Computed values

In experiments on NaCuZrSe3 (Pnma), the band gap is 1.0 eV (powder, diffuse reflectance). With HSE06, we obtain for orthorhombic NaCuZrSe₃ [Pnma, #62] a calculated bandgap energy of 1.0 eV. Calculations on orthorhombic Cs₂TeS₂ [Imm2, #44] with r2SCAN yield an atomic volume of 37 Å^3/atom. With PBEsol, we obtain for orthorhombic TiNiP [Pnma, #62] a mass per unit volume of 6.29 g/cm^3 and an electronic density of states at the Fermi level N(EF) of 0.68 per eV per atom. With PBEsol, we obtain for tetragonal CaPt₂Si₂ [I4/mmm, #139] a mass per unit volume of 9.42 g/cm^3 and an electronic density of states at the Fermi level N(EF) of 0.51 per eV per atom.